Calculated properties

DFT-PBEsol predicts that the (100) surface plane of orthorhombic NiCoFe$_2$ [Pmma] (5.3 Å film) has an average nearest-neighbor distance ⟨d$_{NN}$⟩ of 2.444 Å, a slab thickness between the outermost nuclei of 3.534 Å and a shortest interatomic distance of 2.430 Å. HSEsol predicts that baddeleyite (zirconium oxide) has a calculated band-gap energy of 5.13 eV. Experimentally, ZrO2 (P21/c) has a band gap of 5.5 eV. HSE06@PBE predicts that a neutral Be vacancy in alpha-beryllium chloride (30-atom cell) has a calculated maximum gap around the Fermi energy of 5.887 eV, a calculated HOMO-LUMO energy gap ΔE$_{HL}$ of 1.976 eV, a net spin magnetisation per cell of 2 μB and a largest atomic spin magnetic moment of 0.226 μB. DFT-PBE gives the (0001) surface plane of rhombohedral CrW$_4$ [R-3m] (4.5 Å film) an average nearest-neighbor distance ⟨d$_{NN}$⟩ of 2.480 Å, a slab thickness between the outermost nuclei of 3.238 Å and a shortest interatomic distance of 2.429 Å.